Simulation summary

Crystal, Symmetry, Theory, Remark, Result, observed
ilmenite-type nickel titanium trioxide, -, mTASK, not the ground state, net spin moment 0.40 μ_B/atom, "saturation moment per atom = 0.446 μB (in a saturating field, 1.5 K, pulsed-field magnetisation)"
PtS₄Se₂Zr₂, #12, r2SCAN+D3(BJ), -, hole effective mass mh* harmonically averaged over directions 0.504 m_e, -
CaCdGe, #129, DFT-HSE06, -, formation energy from the elements -0.47 eV atom⁻¹, -
lanthanum scandium oxide, #148, DFT-PBEsol, -, direction-averaged optical dielectric constant 4.815; isotropically averaged refractive index n(λ → ∞) 2.194; refractive index difference ne − no -0.049, "LaScO3 (Pnma): refractive index = 2.15 (film, ellipsometry at 400 nm)"
ZnCdSn2P3As, P1, DFT-r2SCAN, -, effective mass of electrons 0.06 m_e, -
GeRu, #221, DFT-r2SCAN, -, mean atomic volume 13.6 Å^3/atom, -
Cs₂HgP₂Rb₂, #166, PET-MAD-S 1.6+D3(BJ) (machine-learned potential), -, "lowest Γ-point phonon frequency excluding acoustic modes (imaginary reported as negative) 39.67 cm^-1; direction-averaged lattice contribution to the thermal conductivity at 300 K 0.687 W/m-K; κL (⊥ c, 300 K) 0.717 W/m-K; lattice thermal conductivity κL along c at 300 K 0.626 W/m-K; Tr(κL)/3 at 300 K with zero isotopic mass variance 0.688 W/m-K", -
BaCuIn, #187, DFT-HSE06, -, density of states N(E) averaged over approximately EF ± 0.2 eV 0.620 states/eV per atom; Fermi velocity averaged over the Fermi surface 5.954 10⁵ m/s; modulus of rigidity (Hill average) 11.46 GPa; aggregate Young's modulus Y (VRH) 30.77 GPa; elastic stiffness coefficient c11 51.55 GPa; elastic stiffness coefficient c12 35.98 GPa, -
GaMnPt₂, #225, OFR2, -, formation energy from the elements -0.50 eV atom⁻¹, -
AlH₃Rb₃Sb₃Sc₂, #146, DFT-PBEsol, -, mean atomic volume 28.9 Å^3/atom, -
tetragonal tin monophosphide, -, PET-OMAD-S (machine-learned potential), -, mean atomic volume 21.6 Å^3/atom, -
Na₈O₃Se, #221, DFT (LDA), -, θD from elastic constants 392.6 K, -
AgAsIn₂S₂, #119, DFT-PBEsol, without LO-TO splitting, top zone-centre optical mode 291 cm^-1, -
K₂Li₂S₄Th, #12, DD-r2SCANH, -, calculated bandgap energy 4.47 eV, -
Li2Cd2PAs, R3m, SevenNet-l3i5 (machine-learned potential), -, elastic stiffness coefficient c44 23.32 GPa; ν (Hill average) 0.290; longitudinal sound speed in the polycrystalline material 4.220 km/s; polycrystalline transverse sound velocity 2.296 km/s; θD from elastic constants 279.4 K, -
F₆HfKTl, #149, DFT-r2SCAN, doubtful, hole effective mass mh* harmonically averaged over directions 5.656 m_e, -